| Crystal | Space group | System | Theory | Volume per atom [A^3/atom] | measured |
|---|---|---|---|---|---|
| YBi2O4I | P4/mmm | - | r2SCAN+rVV10 | 18.2 | volume = 18.14 Å³/atom (diffraction) |
| NaRh2H7 | Cmmm | - | DFT (r2SCAN) | 8.1 | - |
| NiWO4 | P2/c | - | hybrid DFT (HSE06) | 10.7 | volume = 10.65 Å³/atom (diffraction) |
| Ca2MgMoO6 | P2_1/c | - | DFT (r2SCAN) | 11.5 | - |
| YIn7O12 | R3 | - | DFT (r2SCAN) | 13.0 | - |
| NbCo4In | F-43m | - | DFT (r2SCAN) | 13.3 | - |
| LaSc8Mg23 | P4/mmm | - | DFT (r2SCAN) | 23.3 | - |
| TiO(CO3) | P2_12_12_1 | - | DFT (r2SCAN) | 14.0 | - |
| Lu3V8SiO24 | P1 | - | hybrid DFT (HSE06) | 11.4 | - |
| PbSm2ZrO7 | Pmm2 | - | DFT (r2SCAN) | 14.0 | - |
| KBaMgMn2As3 | P4/nmm | - | r2SCAN+rVV10 | 24.2 | - |
| NdHgAsO | P4/nmm | - | DFT (r2SCAN) | 20.3 | - |
| Cs3HgCl5 | I4/mcm | - | r2SCAN+rVV10 | 34.5 | - |
| CsAgHg2Si2Te6 | P2/c | - | r2SCAN+rVV10 | 36.4 | - |
| Sc3Ti5SbO16 | C2/m | no spin | DFT (r2SCAN) | 12.5 | - |
| LaZr35 | P-6m2 | - | DFT (r2SCAN) | 23.8 | - |
| aluminum monotelluride | P2/m | - | r2SCAN+rVV10 | 32.4 | - |
| TiWC2 | R3m | - | DFT (r2SCAN) | 10.3 | - |
| MgZnSe2 | Pna2_1 | - | r2SCAN+rVV10 | 24.2 | - |
| LaTi3NbN5 | Pmmn | - | DFT (r2SCAN) | 11.4 | - |
| Y2GeO5 | C2/c | - | DFT (r2SCAN) | 14.1 | volume = 14.09 Å³/atom (300 K, diffraction) |
| CaBiO2Cl | Cmcm | - | r2SCAN+rVV10 | 18.2 | - |
| Y2Zr6N9 | P-31m | - | DFT (r2SCAN) | 13.3 | - |
| half-Heusler ScAuSn | - | - | DFT (r2SCAN) | 22.5 | volume = 22.04 Å³/atom (diffraction) |